First-principles data

Formula  Symmetry  System  Method  Remark  Result  experiment
NiCuAl2  P4/mmm  (110) slab, 6.2-Å-thick slab  DFT-LDA  doubtful  density of states within about 0.2 eV of the Fermi energy 0.390 states/eV per atom  -
BN  F-43m  (110) surface, 5.1 Å film  GGA-PBEsol  -  IP 6.53 eV  -
TiPdSi2  P2_1/m  (010) slab, 7.0-Å-thick slab  r²SCAN  -  density of states within about 0.2 eV of the Fermi energy 0.559 states/eV per atom  -
Nb3S2O2  Pm  -  DFT-LDA  -  formation enthalpy -1.85 eV/atom  -
YNbSi4  Amm2  (010) slab, 7.3-Å-thick slab  GGA-PBE  -  avg. NN distance rNN 2.551 Å; vertical distance between the film's topmost and bottommost nuclei 6.243 Å; minimum atomic pair distance r_min 2.400 Å  -
AgAl5  P2/m  -  r²SCAN  -  V/N 16.2 Å³/atom  -
AlBP2  P3m1  (11-20) slab, 7.0-Å-thick slab  HSE06@PBE  -  calculated smallest valence-to-conduction band gap at the same k-point 1.925 eV  -
Bi2O2Se  I4/mmm  (101) surface, 11.1 Å film  PBE+D3  -  CBM depth below vacuum 3.18 eV  -
WGeSi  P4/nmm  neutral O interstitial, 24-atom cell  DFT-LDA  -  density of states within about 0.4 eV of the Fermi energy 0.339 states/eV per atom  -
Zr3PtSe8  -  sheet  HSE06@PBE  -  IP 5.71 eV  -
Al2NP  P3m1  -  r²SCAN  -  V/N 14.9 Å³/atom  -
CdZnGa4O8  F-43m  -  DFT-LDA  -  formation enthalpy -2.08 eV/atom  -
VSnS2Se2  Pm  -  PBE+D3(BJ)  -  average interlayer distance d 5.641 Å  -
Bi2TiMoO8  C2  Vac_O^{0} (site 2 of 4), calculated in a cell of 24 atoms  GGA-PBE  doubtful  net μ_spin per cell 0.103 μ_B; highest spin moment of any atom 0.041 μ_B  -
HfTiCSi  Pm  -  GGA-PBEsol  -  lattice constant a 4.773 Å; b 3.224 Å; c 7.315 Å  -
cuprostibite (dicopper antimonide)  -  (001) slab, 6.2-Å-thick slab  DFT-LDA  doubtful  density of states within about 0.2 eV of the Fermi energy 0.363 states/eV per atom  -
B3NP2  Imm2  -  HSE06@PBE  -  calculated smallest valence-to-conduction band gap at the same k-point 2.003 eV  -
PtSb  -  (10-10) film, approximately 11 Å thick, with Pb on the outermost Sb sites  r²SCAN  -  electron work function 3.94 eV  -
Si2GeO6  C2  -  GGA-PBE  -  ω_max(Γ) of the simulation cell 1091 1/cm; alloy formation enthalpy from the P3221 parent compounds SiO2 and GeO2 11.64 meV atom⁻¹  -
ordered W0.5Mo0.5N  P3m1  Vac_W^{0} (site 1 of 2), 32-site supercell, all Δμ = 0 relative to the elemental phases  DFT-LDA  doubtful: it includes the strain energy of another functional's geometry  E_f 1.27 eV  -
ordered Sc0.75In0.25N  R-3m  -  DFT-LDA  -  calculated band-gap energy 0.55 eV  -
ordered Cd0.75Zn0.25Se  P3m1  Ga_Cd (site 1 of 3), substituted fraction x = 1/12  GGA-PBE  doubtful: it includes the strain energy of another functional's geometry  substitution energy 0.68 eV  -
In5Ga3Se5S3  P1  Se_In^{0} (site 5 of 5), calculated in a cell of 32 atoms  optB86b-vdW  -  net μ_spin per cell 1 μ_B; highest spin moment of any atom 0.323 μ_B  -
orthorhombic germanium selenide  -  -  HSE  -  calculated band-gap energy 1.17 eV  band gap = 1.2 eV (optical)